DFT results

Compound; Symmetry; Functional; Result; measured
CsCl-type ScPd; -; revTPSS; cell length a 3.278 Å; a = 3.283 Å (CsCl type)
tetragonal barium manganese arsenide (BaMn2As2); I4/mmm, #139; PBE+D3; local spin moment on Mn 3.23 μ_B; ordered moment = 3.88 μB (tetragonal ThCr2Si2-type, for Mn, 10 K, neutron powder diffraction)